GaAlO3 [R3c] / GW (G₀W₀@PBE) / calculated energy gap: 6.16 eV [measured: GaAlO3 (alloy, R-3c): band gap 6.45 eV (film, XPS energy-loss onset)]
GeSb₂Te₄, sheet, in the SnSb₂Te₄ lattice / PBEsol / ionization energy: 4.97 eV
CsPbClI2 [Pmmm], at 3 GPa / WC / hole eff. mass (directional harmonic avg.): 0.319 m0
GaSe, sheet, strained +1% along both in-plane axes / PBEsol / elastic strain energy: 1.379 meV atom⁻¹ / mean in-plane stress (σxx + σyy)/2 (negative in compression): 0.844 N/m
ZnSnO₃ [R3c] / r2SCAN / lowest Γ-point phonon frequency excluding acoustic modes (imaginary reported as negative): 109.9 cm-1 / average high-frequency dielectric constant: 4.325 / mean long-wavelength refractive index: 2.080
Cu₄WO₄ [I4/mmm] / LDA (remark: doubtful: the gap is so narrow that the bands may be inverted) / electron effective mass: 2.25 m0
In3PBi2 [P3m1] / PBE (remark: doubtful: it includes the strain energy of another functional's geometry) / heat of formation: 0.01 eV per atom
Ge₂S₃Se [P3m1] / PBE+D3(BJ) / average DOS within approximately ±0.2 eV of the Fermi level: 0.148 states/eV per atom